Simulation summary

Compound, Space group, System, Method, Remark, Result, lab value
Al₃PAs₂, P3m1, -, revPBE+D3(BJ), -, mean electron effective mass 0.34 electron masses, -
Ga₂Ir₂Y₃Sb₂, C2/m, -, DFT (PBEsol), -, volume 20.4 Å³ per atom, -
HfPbH₆, C2/m, -, r2SCAN meta-GGA, doubtful: it includes the strain energy of another functional's geometry, formation energy 0.09 eV per atom, -
MnP-type iron arsenide, Pnma, -, DFT (PBEsol), -, volume 12.9 Å³ per atom, volume = 13.81 Å³/atom (diffraction)
CaMg2Fe2Ga, P21/m, -, DFT (PBE), -, lattice constant a 6.578 Å; lattice constant b 5.279 Å; lattice constant c 6.685 Å; β of the conventional cell 93.80 °, -
Ti₅SiC₆, P31m, using the Sn₅SiC₆ cell parameters, DFT (PBEsol), -, calculated band gap 1.03 eV, -
trigonal tellurium, P3₂21, -, PBE+D3(BJ), -, lowest optical phonon at the zone centre (negative if imaginary) 80.31 cm⁻¹, -
orthorhombic lanthanum yttrium oxide, -, -, DFT (PBE), -, mean electron effective mass 2.26 electron masses, -
MoWS₄, P6̄m2, "ε_biax = +1.5% in the (0001) plane, all other strains zero", GW (G₀W₀@LDA), -, calculated band gap 1.18 eV, "unstrained MoWS4 (alloy, P63/mmc): band gap = 1.4 eV (photoluminescence at ambient conditions)"
SnPSe₃, C2/m, -, DFT (PBE), doubtful: the gap is so narrow that the bands may be inverted, hole mass (harmonic mean over directions) 0.400 m_e, -
CoV2RuO6, R3, -, DFT (PBEsol), doubtful, formation energy -1.74 eV per atom, -
Sr₃SiSe, P3m1, -, r2SCAN meta-GGA, doubtful, hole mass (harmonic mean over directions) 0.607 m_e, -